PBE predicts that a neutral Se-on-W antisite (next to 3 S and 3 Se) in W2S3Se (P3m1) (24-atom cell) has a calculated maximum bandgap in the neighbourhood of the Fermi energy of 0.456 eV and a calculated gap between the highest occupied and lowest unoccupied levels of 0.000 eV.
r²SCAN gives the neutral indium self-interstitial in spinel cadmium indate (Fd-3m) (28-atom supercell) a calculated maximum bandgap in the neighbourhood of the Fermi energy of 0.495 eV and a calculated gap between the highest occupied and lowest unoccupied levels of 0.000 eV.
PBE gives neutral phosphorus on the sulfur site in lithium thiophosphate (Li3PS4) (I-42m) (32-atom supercell) a calculated maximum bandgap in the neighbourhood of the Fermi energy of 1.650 eV and a calculated gap between the highest occupied and lowest unoccupied levels of 0.206 eV.
r2SCAN+D3(BJ) predicts that Br substituting for S (site 1 of 4) in WMoS2Se2 (P3m1) (1 in 12) has a calculated maximum bandgap in the neighbourhood of the Fermi energy of 0.449 eV and a calculated gap between the highest occupied and lowest unoccupied levels of 0.000 eV. Experiment gives WMoS2Se2 (alloy, P63/mmc) an optical gap of 1.74 eV (nanostructure, UV-Vis absorbance).
PBE+D3(BJ) gives I substituting for Se in SnPtS3Se (P3m1) (under -0.8% of biaxial strain in the (0001) plane (on the ordered crystal's own axes), 1 in 4) a calculated maximum bandgap in the neighbourhood of the Fermi energy of 0.591 eV and a calculated gap between the highest occupied and lowest unoccupied levels of 0.000 eV.
RPBE gives Ge5Si3 (P1) a calculated maximum bandgap in the neighbourhood of the Fermi energy of 0.356 eV and a calculated gap between the highest occupied and lowest unoccupied levels of 0.356 eV.
PBE+D3(BJ) gives GaAl2N3 (P6_3mc) a calculated maximum bandgap in the neighbourhood of the Fermi energy of 3.059 eV and a calculated gap between the highest occupied and lowest unoccupied levels of 3.059 eV. In the lab, GaAl2N3 (alloy, P63mc) shows a band gap of 4.87 eV (film, optical transmittance and reflectance).
revPBE predicts that zinc on the indium site (next to 1 As and 3 P) in In3P2As (P3m1) (1 out of 12) has a calculated maximum bandgap in the neighbourhood of the Fermi energy of 0.250 eV and a calculated gap between the highest occupied and lowest unoccupied levels of 0.000 eV.
PBE0@PBE predicts that a neutral vacant tellurium site in MoSeTe (P-6m2) (24-atom supercell) (remark: doubtful: the step to a band edge, which was taken from another method's bands, may not hold here) has a calculated maximum bandgap in the neighbourhood of the Fermi energy of 1.315 eV and a calculated gap between the highest occupied and lowest unoccupied levels of 1.315 eV.
HSE06 predicts that ZrTi3O8 (C222) has a calculated maximum bandgap in the neighbourhood of the Fermi energy of 3.741 eV and a calculated gap between the highest occupied and lowest unoccupied levels of 3.741 eV.
PBEsol predicts that wurtzite zinc sulfide has a calculated maximum bandgap in the neighbourhood of the Fermi energy of 2.148 eV and a calculated gap between the highest occupied and lowest unoccupied levels of 2.148 eV. Experimentally, ZnS (P63mc) has a band gap of 3.91 eV (2H, 2 K, gap at Gamma).
r²SCAN predicts that GaAl5P4Sb2 (P1) has a calculated maximum bandgap in the neighbourhood of the Fermi energy of 0.675 eV and a calculated gap between the highest occupied and lowest unoccupied levels of 0.675 eV.
r²SCAN predicts that neutral arsenic on the antimony site in Al3As2Sb (I-4m2) (30-atom supercell) has a calculated maximum bandgap in the neighbourhood of the Fermi energy of 1.595 eV and a calculated gap between the highest occupied and lowest unoccupied levels of 1.595 eV.
PBEsol predicts that Sn substituting for Ga (site 1 of 2) in InGa2Al3As6 (P1) (1 in 4) has a calculated maximum bandgap in the neighbourhood of the Fermi energy of 0.358 eV and a calculated gap between the highest occupied and lowest unoccupied levels of 0.000 eV.
PBEsol predicts that Sb substituting for Si (site 2 of 2) in GeSi2N4 (Cc) (1 in 8) has a calculated maximum bandgap in the neighbourhood of the Fermi energy of 1.266 eV and a calculated gap between the highest occupied and lowest unoccupied levels of 0.000 eV.
PBEsol predicts that Nb substituting for Ta (site 1 of 2) in YScTa2O8 (P2) (1 in 4) has a calculated maximum bandgap in the neighbourhood of the Fermi energy of 3.747 eV and a calculated gap between the highest occupied and lowest unoccupied levels of 3.747 eV.
r2SCAN+D3(BJ) gives Rh2O3(II)-type indium oxide a calculated maximum bandgap in the neighbourhood of the Fermi energy of 1.607 eV and a calculated gap between the highest occupied and lowest unoccupied levels of 1.607 eV. In the lab, In2O3 (Ia-3) shows a band gap of 2.8 eV (indirect).
LDA predicts that the neutral thallium self-interstitial in rock-salt thallium bromide (32-atom supercell) has a calculated maximum bandgap in the neighbourhood of the Fermi energy of 1.975 eV and a calculated gap between the highest occupied and lowest unoccupied levels of 0.000 eV. In experiments on undoped TlBr (CsCl type, Pm-3m), the band gap is 2.7 eV (approximate).
PBE+D3(BJ) predicts that sulfur on the iodine site in antimony selenoiodide (SbSeI) (Pnma) (1 out of 8) has a calculated maximum bandgap in the neighbourhood of the Fermi energy of 1.187 eV and a calculated gap between the highest occupied and lowest unoccupied levels of 0.000 eV. Experimentally, undoped SbSeI (Pnma) has an optical gap of 1.63 eV (optical absorption).
HSE06 gives P substituting for O (6-fold site) in hexagonal La2O3 (P-3m1) (under +1.5% of biaxial strain in the (0001) plane, 1 in 18) a calculated maximum bandgap in the neighbourhood of the Fermi energy of 2.222 eV, a calculated gap between the highest occupied and lowest unoccupied levels of 1.108 eV, a total magnetic moment per cell of 1 μB and a highest spin moment of any atom of 0.344 μB. Experimentally, undoped La2O3 (P-3m1) has a band gap of 6.0 eV (indirect, approximate).
HSE06@PBE gives LiAlC2O6 (R-3) a calculated maximum bandgap in the neighbourhood of the Fermi energy of 6.907 eV and a calculated gap between the highest occupied and lowest unoccupied levels of 6.907 eV.
HSE06@PBE predicts that Ca substituting for Cd in CdH2O2 (P-3m1) (1 in 9) has a calculated maximum bandgap in the neighbourhood of the Fermi energy of 3.497 eV and a calculated gap between the highest occupied and lowest unoccupied levels of 3.497 eV. Measurements on CdH2O2 (P-3m1) find a band gap of 4.45 eV (nanostructure, 40 nm, optical absorption).
PBEsol gives Ga2Al2P3As (Amm2) a calculated maximum bandgap in the neighbourhood of the Fermi energy of 1.220 eV and a calculated gap between the highest occupied and lowest unoccupied levels of 1.220 eV.
PBE0 predicts that Cu2GaAlSe4 (I-4) has a calculated maximum bandgap in the neighbourhood of the Fermi energy of 2.566 eV and a calculated gap between the highest occupied and lowest unoccupied levels of 2.566 eV. Experiment gives CuAl0.5Ga0.5Se2 (alloy) a band gap of 2.21 eV (single crystal, 10 K, from A exciton series, wavelength-modulated reflectivity).